Zn2CdMgTe4 in No. 8, +1.5% biaxial strain parallel to (001); r2SCAN meta-GGA; energy difference ΔE with respect to the unstrained lattice 2.616 meV atom⁻¹; average in-plane normal stress (+ tensile, − compressive) 0.917 GPa
Al2O2Se in No. 139; SevenNet-0 (machine-learned potential); volume 12.4 Å³/atom
NiPt2Co in No. 65; revPBE; net spin moment 0.87 μB/atom
cubic rubidium lead tribromide; DFT-LDA; GH 9.18 GPa; E_Hill 24.49 GPa; elastic stiffness coefficient c11 60.50 GPa; elastic stiffness coefficient c12 6.50 GPa; elastic stiffness coefficient c44 3.55 GPa
AlPt4Ti in No. 216; EAM (force field); vL (polycrystal) 3.865 km/s; polycrystalline shear wave velocity 1.618 km/s; ΘD (elastic) 214.7 K
Zn2PdPt in No. 47, ε_biax = +2% in the (001) plane, all other strains zero; DFT (PBEsol); mean nearest-neighbour (NN) spacing 2.678 Å; minimum first-shell coordination distance d_min of Pt 2.677 Å; maximum distance from Pt to its first-shell neighbors 2.902 Å
Li4SiGeO6 in No. 8, ε_[001] = +1.2%, uniaxial; PET-OMat-S (machine-learned potential); volume 10.6 Å³/atom
Ge5SnN8 in I-4; rev-vdW-DF2; electron band mass 0.17 m₀
ZrS2, sheet, +1.5% biaxial strain in its plane; PET-OMat-S+D3(BJ) (machine-learned potential); energy difference ΔE with respect to the unstrained lattice 5.387 meV atom⁻¹; mean normal membrane stress (tension positive) 1.535 N/m
TaAlCa2O6 in No. 123; DFT (PBEsol); volume 11.5 Å³/atom
YScAlN3 in C2/m; MS2; electron band mass 0.24 m₀
W2S3Te in No. 44, +1.2% biaxial strain parallel to (010); PBE+D3(BJ); computed Eg 0.38 eV
FeAuNa4O5 in No. 63; r2SCAN meta-GGA; maximum local spin moment 4.010 Bohr magnetons
Ga3Ag2 in No. 164, cell parameters taken from Ni2Ga3; DFT (PBE); Drude ħω_p (rms average over x, y and z) 7.739 eV; intraband plasma frequency ωp (E ∥ ab) 7.942 eV; Drude plasma energy ħω_p along the c axis 7.316 eV; ⟨ρλ⟩ (orientational average) 9.017 10⁻¹⁶ Ω m²; basal-plane ρλ 8.720 10⁻¹⁶ Ω m²; out-of-plane (c-axis) ρλ product 9.678 10⁻¹⁶ Ω m²
1T-nickel ditelluride in No. 164, +0.75% biaxial strain parallel to (10-10); r2SCAN+rVV10; density of electronic states g(E) within roughly 0.2 eV on either side of the Fermi level 0.507 states/eV per atom; Fermi-surface average of vF 6.149 10⁵ m/s
MoWTe4 in No. 31, -1% biaxial strain parallel to (001); PBE+D3(BJ); volume 24.3 Å³/atom
SnZr2Mg4SiN8 in No. 1, cell parameters taken from Mg4Ge2SnSiN8; HSE06@PBE; computed minimum direct band gap 4.374 eV
WTaS4 in No. 187, ε_biax = +1% in the (0001) plane, all other strains zero; DFT-LDA; density of electronic states g(E) within roughly 0.2 eV on either side of the Fermi level 0.394 states/eV per atom
Zn3MgO4 in No. 121, +3% biaxial strain parallel to (001); DFT (PBEsol); length of lattice vector a 4.691 Å; c 8.655 Å; theoretical density 4.961 g/cm^3; mean nearest-neighbour (NN) spacing 1.978 Å; minimum first-shell coordination distance d_min of O 1.975 Å; maximum distance from O to its first-shell neighbors 1.982 Å
HfZr5N6 in Pmmm; PET-OMat-S (machine-learned potential); volume 12.1 Å³/atom
4H-zinc(II) sulfide, initial space group P63mc, form 1; DFT-LDA; volume 19.0 Å³/atom [measured: volume 19.81 Å³/atom (4-layer polytype, diffraction)]
Ru3SiGe4 in P3m1; DFT (PBEsol); volume 17.5 Å³/atom
rock-salt TaC in Fm-3m; DFT (PBEsol); density of electronic states g(E) within roughly 0.2 eV on either side of the Fermi level 0.314 states/eV per atom; Fermi-surface average of vF 9.614 10⁵ m/s
NiNa2GeO4 in No. 7; PBE+U; maximum local spin moment 1.800 Bohr magnetons